compound, symmetry, case, method, result, experiment
B2 WMo, Pm-3m, -, PW91, electronic density of states near the Fermi level (within about 0.2 eV) 0.528 states/eV per atom; direction-averaged Drude plasma frequency 7.674 eV; direction-averaged ρλ 6.843 10⁻¹⁶ Ω m², -
rhombohedral Sr2N, R-3m, -, r²SCAN, electronic density of states near the Fermi level (within about 0.2 eV) 0.293 states/eV per atom; Fermi velocity averaged over the Fermi surface 5.058 10⁵ m/s, -
L21 ZrNi2Al, -, -, r²SCAN, electronic density of states near the Fermi level (within about 0.2 eV) 0.769 states/eV per atom; Fermi velocity averaged over the Fermi surface 3.660 10⁵ m/s, -
tetragonal IrAgCu2, I-4m2, -, GGA-PBEsol, electronic density of states near the Fermi level (within about 0.2 eV) 0.706 states/eV per atom; Fermi velocity averaged over the Fermi surface 2.612 10⁵ m/s; c11 199.2 GPa; c12 213.3 GPa; c13 171.4 GPa; c33 244.1 GPa, -
rhombohedral TiWC, R3m, -, GGA-PBE, electronic density of states near the Fermi level (within about 0.2 eV) 0.702 states/eV per atom; Fermi velocity averaged over the Fermi surface 2.602 10⁵ m/s, -
hcp Re, P63/mmc, -1.5% biaxial strain in the (10-10) plane, GGA-PBEsol, electronic density of states near the Fermi level (within about 0.2 eV) 0.819 states/eV per atom; direction-averaged Drude plasma frequency 7.707 eV; direction-averaged ρλ 5.846 10⁻¹⁶ Ω m²; ΔE vs. the undeformed cell 14.66 meV per atom; average in-plane stress (tensile positive) -10.99 GPa, -
CsCl-type CaHg, Pm-3m, -, optB88-vdW, electronic density of states near the Fermi level (within about 0.2 eV) 0.620 states/eV per atom; Fermi velocity averaged over the Fermi surface 7.278 10⁵ m/s, -
SrZn5, P6/mmm, -, GGA-PBE, electronic density of states near the Fermi level (within about 0.2 eV) 0.400 states/eV per atom, -
tetragonal Pt2CuAl, I-4m2, -, LDA, electronic density of states near the Fermi level (within about 0.2 eV) 0.361 states/eV per atom, -
trigonal AlNbCO, P3m1, fixed AlNbCN cell, vdW-DF-C09, electronic density of states near the Fermi level (within about 0.2 eV) 0.184 states/eV per atom; Fermi velocity averaged over the Fermi surface 4.070 10⁵ m/s, -
PbSe2, P42/mnm, -, GGA-PBE, electronic density of states near the Fermi level (within about 0.2 eV) 0.652 states/eV per atom, -
L10 TiGa, P4/mmm, -, r²SCAN, electronic density of states near the Fermi level (within about 0.2 eV) 0.618 states/eV per atom; Fermi velocity averaged over the Fermi surface 4.704 10⁵ m/s; shear modulus (VRH average) 79.56 GPa; E_Hill 197.5 GPa; c11 216.2 GPa; c12 71.15 GPa, -
B32 LiZn, -, -, LDA, electronic density of states near the Fermi level (within about 0.2 eV) 0.296 states/eV per atom; Fermi velocity averaged over the Fermi surface 10.29 10⁵ m/s, -
hexagonal IrAl3, P63/mmc, "-4.5% (0001) biaxial strain, out-of-plane dimension fixed", GGA-PBEsol, electronic density of states near the Fermi level (within about 0.2 eV) 0.234 states/eV per atom; ΔE vs. the undeformed cell 98.74 meV per atom; average in-plane stress (tensile positive) -25.82 GPa, -
tetragonal NiCuAl2, P4/mmm, -, GGA-PBEsol, electronic density of states near the Fermi level (within about 0.2 eV) 0.222 states/eV per atom; Fermi velocity averaged over the Fermi surface 9.342 10⁵ m/s; shear modulus (VRH average) 69.40 GPa; E_Hill 180.7 GPa; c11 200.2 GPa; c12 128.1 GPa, -
PtAgCu2, I-4m2, -, LDA, electronic density of states near the Fermi level (within about 0.2 eV) 0.341 states/eV per atom; Fermi velocity averaged over the Fermi surface 7.938 10⁵ m/s, -
ScLiGe, P63mc, -, GGA-PBE, electronic density of states near the Fermi level (within about 0.2 eV) 0.236 states/eV per atom, -
cubic LaH2, -, "+3% (001) biaxial strain, out-of-plane dimension fixed", GGA-PBE, electronic density of states near the Fermi level (within about 0.2 eV) 0.328 states/eV per atom; Fermi velocity averaged over the Fermi surface 5.034 10⁵ m/s; ΔE vs. the undeformed cell 11.13 meV per atom; average in-plane stress (tensile positive) 3.708 GPa, -
cubic TiAgIrAl, F-43m, -, LDA, electronic density of states near the Fermi level (within about 0.2 eV) 0.849 states/eV per atom; Fermi velocity averaged over the Fermi surface 2.758 10⁵ m/s, -
tetragonal CaPd2As2, I4/mmm, -, LDA, electronic density of states near the Fermi level (within about 0.2 eV) 0.353 states/eV per atom, -
Al, Fm-3m, -0.8% biaxial strain in the (111) plane, AM05, electronic density of states near the Fermi level (within about 0.2 eV) 0.387 states/eV per atom; Fermi velocity averaged over the Fermi surface 14.90 10⁵ m/s; direction-averaged Drude plasma frequency 12.37 eV; ab-plane unscreened plasma frequency 12.28 eV; Drude plasma frequency for light polarized along c 12.56 eV; direction-averaged ρλ 5.077 10⁻¹⁶ Ω m², "unstrained Al (Fm-3m): plasma energy = 14.98 eV, plasma energy = 15.1 eV (Drude plasma energy), product of resistivity and mean free path = 7.6 10⁻¹⁶ Ω m² (single crystal, by Fuchs' model, residual resistivity against thickness); unstrained Al (fcc, Fm-3m): plasma energy = 14.75 eV (optical)"
tetragonal ZrTi2NbN4, P4mm, -, revPBE, electronic density of states near the Fermi level (within about 0.2 eV) 0.431 states/eV per atom, -
AgAlSi, P4/nmm, -, r²SCAN, electronic density of states near the Fermi level (within about 0.2 eV) 0.219 states/eV per atom; direction-averaged Drude plasma frequency 4.500 eV; ab-plane unscreened plasma frequency 4.959 eV; direction-averaged ρλ 19.93 10⁻¹⁶ Ω m²; basal-plane resistivity scaling figure of merit (ρ_0λ) 16.41 10⁻¹⁶ Ω m²; ρ × λ parallel to the c axis 34.89 10⁻¹⁶ Ω m², -
NiAs-type NiTe, P63/mmc, -, GGA-PBEsol, electronic density of states near the Fermi level (within about 0.2 eV) 0.601 states/eV per atom; Fermi velocity averaged over the Fermi surface 4.891 10⁵ m/s; shear modulus (VRH average) 38.73 GPa; E_Hill 104.8 GPa; c11 181.9 GPa; c12 100.9 GPa, -